DFT results

formula & symmetry & case & observed & functional & remark & result \\
\hline
Au & - & - & volume 16.96 Å³/atom (diffraction) & PBE & - & cell volume per atom 17.9 A^3/atom \\
α-AlCuCl4 & - & +1% axial strain in the [001] direction & unstrained AlCuCl4 (P-42c): a = 5.441, c = 10.113 Å (single crystal, single-crystal X-ray diffraction) & PBEsol & - & cell length a 5.373 Å; c-axis lattice parameter 9.975 Å; density 2.680 g/cm³; ⟨dNN⟩ 2.182 Å; min. Cl–1NN distance 2.159 Å; largest Cl–ligand distance in the first coordination shell 2.297 Å \\
cubic GeTe & Fm-3m & - & GeTe (R3m): formation enthalpy -7.8 kcal/mol (298 K) & PET-OMat-S (machine-learned potential) & doubtful: it includes the strain energy of another functional's geometry & heat of formation -0.08 eV atom⁻¹ \\
orthorhombic PtSi & Pnma & - & volume 14.79 Å³/atom (diffraction) & PBE & - & cell volume per atom 15.4 A^3/atom \\
Sn2Zr2S7Se & P3m1 & external pressure of 1 GPa & - & r2SCAN+D3(BJ) & - & effective mass of electrons 0.64 m0 \\
CoGe & P63/mmc & - & - & PBEsol & - & cell volume per atom 15.9 A^3/atom \\
ZrTa2TiSi4 & Pmm2 & -1.5% uniaxial strain along [010] & - & PBE & - & cell volume per atom 16.1 A^3/atom \\
spinel Fe2CoO4 & Fd-3m & - & density 5.236 g/cm³ (cubic spinel, ceramic, 298 K, X-ray density), a = 8.38 Å (spinel, 298 K) & r²SCAN & - & density 5.308 g/cm³; ⟨dNN⟩ 1.957 Å; cell length a 8.374 Å; mean Fe-site bond distance (CN = 6) 2.030 Å \\
PtSn4 & P4/nbm & - & - & LAK & doubtful & electronic DOS in a window of about ±0.2 eV centered on the Fermi energy 0.378 states/eV per atom \\
VSiCSn & P3m1 & - & - & rSCAN & doubtful: it includes the strain energy of another functional's geometry & heat of formation 0.62 eV atom⁻¹ \\
Tl3SbO3 & R3m & - & - & MACE-MPA-0 (machine-learned potential) & without LO-TO splitting & highest optical phonon frequency at Γ 565 cm⁻¹ \\
Ag4SrPSb & R3m & -1% isotropic strain within the (0001) plane & - & PET-OMat-S (machine-learned potential) & - & strain-induced change in total energy 1.898 meV/atom; average of the two in-plane principal stresses (tension taken as positive) -1.388 GPa \\
MgO & - & - & volume 9.33 Å³/atom (diffraction) & PBE+D3(BJ) & - & cell volume per atom 9.3 A^3/atom \\
HfN & P63/mmc & - & - & TPSS & - & electronic DOS in a window of about ±0.2 eV centered on the Fermi energy 0.255 states/eV per atom \\
HfZrGeTiO8 & I-4 & - & - & PBE & - & effective mass of electrons 2.36 m0 \\
WTe2 & - & 2D slab & - & PBE & - & average in-plane Young's modulus of the sheet 86.02 N/m \\
Al2H & R-3m & - & - & vdW-DF-cx & doubtful: it includes the strain energy of another functional's geometry & heat of formation 0.22 eV atom⁻¹ \\
VNb4N5 & C2/m & - & - & PET-OMat-S (machine-learned potential) & not the ground state & heat of formation -0.93 eV atom⁻¹ \\
Bi5Al3In2 & R3m & - & - & PW91 & - & calculated energy gap 0.00 eV \\
Sb2Se2Te & R-3m & ε_biax = +2% in the (0001) plane, all other strains zero & - & HSE06 & - & calculated minimum direct band gap 0.474 eV \\
CaCdAsBr & Pmm2 & - & - & PBE & - & heat of formation -0.90 eV atom⁻¹ \\
HfTiOs2As2 & Amm2 & +0.5% biaxial strain in the (100) plane & - & LDA & - & calculated energy gap 0.00 eV \\
SnNbBa2O6 & P4/mmm & -1.5% isotropic strain within the (001) plane & - & MACE-MPA-0 (machine-learned potential) & - & cell volume per atom 14.4 A^3/atom \\
Na4SSe & Amm2 & - & - & PW91 & - & effective mass of electrons 0.23 m0 \\